First-principles data

Compound	Space group	Theory	Remark	Result	observed
AuVTi2	P42/mmc	hybrid DFT (HSE06)	without LO-TO splitting	highest phonon wavenumber at q = 0 (without LO–TO splitting) 373 cm-1	-
AlMnF5	Immm	DFT (PBEsol)	-	atomic volume 12.2 Å^3/atom	AlMnF5 (Cmcm): volume = 12.03 Å³/atom (diffraction)